When monoclinic Na2BiInTe4 (space group P2/m) is calculated with GGA-PBEsol, the volume per atom is 30.9 Å³/atom.
We ran PET-MAD-S 1.6 (machine-learned potential) on monoclinic La6Te4SO (space group C2/m) (pressure: 4 GPa) and found that its volume per atom is 27.8 Å³/atom.
We ran GGA-PBEsol on rhombohedral BaCuZnIn (space group R3m) and found that its volume per atom is 25.3 Å³/atom.
We ran r2SCAN+D4 on tetragonal ordered CaCuSb0.25As0.75 (space group I4mm) (pressure: 20 GPa) and found that its volume per atom is 16.6 Å³/atom.
We ran HSE on tetragonal VW2 (space group I4/mmm) and found that its volume per atom is 14.8 Å³/atom.
When w-BN (uniaxially strained by -2.4% along [1-100]) is calculated with BLYP, the volume per atom is 6.0 Å³/atom. Experimentally, unstrained BN (F-43m) has a volume of 5.91 Å³/atom (diffraction).
We ran SCAN on tetragonal BeSnSb2 (space group I-42d) and found that its volume per atom is 28.0 Å³/atom.
When orthorhombic In5NP3As (space group Imm2) is calculated with r²SCAN, the volume per atom is 23.8 Å³/atom.
When cubic Ca2C (space group Fm-3m) is calculated with revM06, the volume per atom is 20.8 Å³/atom.
When Cu2Al3 (space group P-3m1) is calculated with SCAN, the volume per atom is 14.3 Å³/atom.
When monoclinic CaZrHf2O7 (space group C2) ((001) plane strained biaxially by +1%) is calculated with HSE, the volume per atom is 15.6 Å³/atom.
When chalcopyrite CuInS2 is calculated with vdW-DF2, the volume per atom is 23.8 Å³/atom. In the lab, it shows a volume of 21.04 Å³/atom (diffraction).
When orthorhombic Tl4As3Bi (space group Amm2) is calculated with vdW-DF-cx, the volume per atom is 33.9 Å³/atom.
We ran DFT-LDA on rhombohedral AgGaS2 (space group R3m) and found that its volume per atom is 18.0 Å³/atom. As measured, AgGaS2 (I-42d) has a volume of 21.15 Å³/atom (diffraction).
When orthorhombic HfAgGa (space group Amm2) is calculated with GGA-PBEsol, the volume per atom is 17.4 Å³/atom.
We ran HISS on tetragonal ordered Sn0.25Ge0.5Si0.25Te2 (space group P-4) (remark: doubtful: it relaxed to a cell whose proportions differ from the given one's by over 8%) and found that its volume per atom is 36.1 Å³/atom.